The (10-10) surface of Ga3PAs2 (P63mc) (6.8 Å film) was studied in RPBE, where its calculated VBM–CBM gap equals 1.26 eV.
MoSSe (Cm) was studied in vdW-DF, where its calculated VBM–CBM gap equals 0.78 eV. When MoSSe (Janus 1H monolayer, P3m1) is measured, the optical gap is 1.75 eV (monolayer, 77 K, photoluminescence).
HfZrN2 (I41/amd) was studied in vdW-DF-cx, where its calculated VBM–CBM gap equals 0.00 eV.
Within GGA-PBEsol, Ge2SnN4 (R3m) is found to have a calculated VBM–CBM gap of 0.99 eV.
Within PBE0@PBE, the (10-10) surface plane of wurtzite AlSb (7.5 Å thin film) is found to have a calculated VBM–CBM gap of 2.35 eV. In the lab, bulk AlSb (F-43m) shows a band gap of 1.63 eV (300 K, bulk).
Within DFT-LDA, MoSeTe (Pmn21) is found to have a calculated VBM–CBM gap of 0.00 eV.
Within HSE06@PBE, Si2CO6 (C222) is found to have a calculated VBM–CBM gap of 7.94 eV.
Within GGA-PBEsol, KNbS2 (P63/mmc) is found to have a calculated VBM–CBM gap of 0.82 eV.